Computed values

Compound, Space group, System, Method, Remark, Result, measured
Al6AsP5, No. 156, 0.5 GPa, PET-OMAD-S+D3(BJ) (machine-learned potential), -, directionally averaged lattice thermal conductivity κL at room temperature 39.78 W/m·K; lattice thermal conductivity perpendicular to the c axis at room temperature 45.99 W/m·K; κph ∥ c at room temperature 27.37 W/m·K; Tr(κL)/3 at room temperature with zero isotopic mass variance 39.78 W/m·K, -
Co2ZnPb, Immm, -, MACE-MPA-0 (machine-learned potential), -, highest phonon frequency at q = 0 for the cell used in the calculation 202.1 cm⁻¹, -
Al3CN2Ti6, No. 12, -, DFT (PBEsol), without LO-TO splitting, ω_max(Γ) 692 cm⁻¹, -
Ir2Nb3Ti3, No. 25, -, DFT (PBEsol), -, K0 213 GPa, -
AuC2Cs, No. 131, -, hybrid DFT (HSE06), -, calculated smallest direct gap 2.827 eV; hole effective mass (harmonic mean over directions) 0.794 m₀, -
MoSi2Ta2Zr, No. 42, -, vdW-DF3-opt2, -, enthalpy of formation -0.51 eV atom⁻¹, -
Heusler Co2GeMn, -, 2.5 GPa, HISS, -, calculated electronic band gap 0.00 eV, "Co2GeMn (L21 Heusler, Fm-3m) at ambient pressure: band gap 0 eV (metallic, no gap)"
C15 TaV2, -, "-3% [110] uniaxial strain, lateral dimensions fixed", DFT (r2SCAN), without LO-TO splitting, ω_max(Γ) 380 cm⁻¹, -